compound; symmetry; system; method; remark; result; experiment
rhombohedral KNa2LaI6; R3; (0001)-plane biaxial strain: +0.5%; PBE0; -; calculated smallest direct gap 5.346 eV; -
rhombohedral SrIr2Zn; R-3m; -; vdW-DF-cx; doubtful: it includes the strain energy of another functional's geometry; formation energy -0.16 eV per atom; -
cubic Ti4C; Pm-3m; -; PET-MAD-S 1.6 (machine-learned potential); -; highest zone-centre vibration of the computed cell 593.8 cm⁻¹; -
orthorhombic Al2Te3; Imm2; -; DFT-PBEsol; -; bulk modulus 26 GPa; -
monoclinic ordered BaIn0.5Ga1.5; Cm; -; DFT (r2SCAN); -; calculated band gap 0.00 eV; -
trigonal TiSn2Se6; P-31m; -; r2SCAN+D3(BJ); without LO-TO splitting; highest zone-center phonon frequency 262 cm⁻¹; -
monoclinic PtAu3; C2/m; -; EAM (force field); without LO-TO splitting; highest zone-center phonon frequency 134 cm⁻¹; -
tetragonal K2TeO4; I4/mmm; -; MACE-MPA-0 (machine-learned potential); -; lowest optical phonon at the zone centre (negative if imaginary) 116.5 cm⁻¹; -
MoO3-II; P21/m; -0.75% uniaxial strain along [001]; hybrid DFT (HSE06); -; calculated band gap 3.33 eV; unstrained MoO3 (α, Pnma): band gap = 3.1 eV
face-centered cubic Pt; -; -; WC; -; volume 15.1 Å³ per atom; volume = 15.08 Å³/atom (diffraction)
NaLiBe2As2; P-3m1; -; DFT (r2SCAN); -; static dielectric constant 13.6; -
monoclinic LaBiO2Se; P21/m; -; hybrid DFT (HSE06); -; calculated band gap 3.10 eV; -
CaGeF6; Fm-3m; -; DFT (LDA); -; bulk modulus 75 GPa; -
Y3CuSnS7; P63; +1% biaxial strain in the (0001) plane; PET-MAD-S 1.6+D3(BJ) (machine-learned potential); -; volume 21.1 Å³ per atom; -
tetragonal ordered CdS0.2Se0.8; I-4m2; -; DFT-PBEsol; -; elastic Debye temperature 188.5 K; -
LaN; I-43m; on the lattice of LaO; hybrid DFT (HSE06); -; calculated smallest direct gap 1.254 eV; -
tetragonal CoCu5; P4/mmm; [001] axis strained uniaxially by +2.25%; hybrid DFT (HSE06); doubtful: the result may have an error that comes from the set-up or the analysis; lowest optical phonon at the zone centre (negative if imaginary) -131.5 cm⁻¹; -
hexagonal Hf2InN; P63/mmc; -; optB88-vdW; -; formation energy -1.17 eV per atom; -
monoclinic CaZnP; C2/m; [010] axis strained uniaxially by +2%; HSE12s; -; "calculated smallest direct gap 1.176 eV; energy relative to the unstrained cell 2.137 meV/atom; uniaxial stress, positive in tension 1.532 GPa"; -
orthorhombic Nb2Ta2CN2; Imm2; -; DFT-PBEsol; without LO-TO splitting; highest zone-center phonon frequency 705 cm⁻¹; -
tetragonal VRu; P4/nmm; -; SOGGA11; -; calculated band gap 0.00 eV; VRu (CsCl type, Pm-3m): band gap = 0 eV (a metal, no gap)
monoclinic VReSb4; Cm; -; DFT (LDA); -; density of states within about 0.2 eV of the Fermi level 0.671 states/eV per atom; -
L12 Ni3Co; Pm-3m; +1.6% biaxial strain in the (001) plane; DFT-PBEsol; -; net magnetic moment 0.91 μB per atom; unstrained Ni3Co (Fm-3m): saturation moment per atom = 0.9 μB (extrapolated to 0 K and infinite field, magnetic induction)
Nb2W; C2/m; -; PBEsol+DMFT; -; "largest lasting moment of a d shell in the paramagnet 0.080 μB; largest instantaneous moment of a d shell 1.719 μB; mass enhancement of the quasiparticles 1.061"; -